zirconium germanate (space group No. 88)
functional: PET-MAD, Reuss's bound at 300 K, on a structure that the potential relaxed and DFT didn't
bulk modulus K: 210 GPa
experiment: bulk modulus 238 GPa (high-pressure angle-dispersive powder X-ray diffraction)

CsCl-type thallium bromide (space group No. 221)
functional: r2SCANh
bulk modulus K: 24 GPa
experiment: bulk modulus 22.43 GPa (CsCl type, single crystal, 300 K, adiabatic, ultrasonic pulse)

Ta4AlC3 MAX phase
functional: revPBE+D3
bulk modulus K: 258 GPa
experiment: bulk modulus 261 GPa (powder, anvil cell compression)

BaV2O6·H2O (space group No. 19)
functional: PET-MAD, Reuss's bound at 300 K, on a structure that the potential relaxed and DFT didn't
bulk modulus K: 30 GPa

antiferroelectric potassium cyanide
functional: r2SCAN, Reuss's bound, as under hydrostatic pressure
bulk modulus K: 17 GPa
experiment: KCN (NaCl type, Fm-3m): bulk modulus 14.3 GPa

hexagonal cadmium selenide
functional: HSE06
bulk modulus K: 50 GPa
experiment: bulk modulus 53 GPa (wurtzite)

Na2Mg(CO3)2 (space group R-3)
functional: r2SCAN+D3
bulk modulus K: 81 GPa
experiment: bulk modulus 68.6 GPa (single crystal, synchrotron single-crystal XRD in a diamond-anvil cell)

rocksalt europium selenide
functional: PBE0
bulk modulus K: 44 GPa
experiment: bulk modulus 52 GPa (cubic)